Simulation summary

Formula & Symmetry & Case & Functional & Theoretical minimum vertical band gap [eV] & measured \\
\hline
rhombohedral ordered AlAs$_{0.4}$Sb$_{0.6}$ & R3m, No. 160 & - & GGA-PBEsol & 0.564 & - \\
tetragonal LiO$_{2}$Cl & P4$_{2}$/ncm, No. 138 & isolated sheet, 2 layers & HSE12s & 4.917 & - \\
(11-20)-oriented rhombohedral ordered Ga$_{0.75}$Al$_{0.25}$N surface & R3m, No. 160 & 6.3 Å film & HSEsol+SOC & 3.067 & Ga0.75Al0.25N (alloy, P63mc): band gap 3.95 eV (film, 106 nm, 300 K, spectroscopic ellipsometry) \\
(010)-oriented monoclinic Cs$_{2}$TlAs surface & P2$_{1}$/m, No. 11 & 9.9 Å film & HSE12s & 0.890 & - \\